DFT results

* BaGeAs2O8 (C2/m): DD-r²SCANH theoretical band gap 6.75 eV
* wurtzite zinc(II) oxide, -0.8% biaxial strain parallel to (101̄0): Tersoff (force field) volume 11.7 Å³ per atom [experimental value: unstrained ZnO (P63mc): volume = 11.90 Å³/atom (293 K, diffraction)]
* Zn₄Ag₂Au₄SrBa (C2/m): r2SCAN shortest distance from Au to its first shell of neighbours 2.596 Å, longest distance from Au to its first shell of neighbours 3.378 Å
* YSc₃O₆ (P3m1): optB88-vdW theoretical smallest direct gap 3.920 eV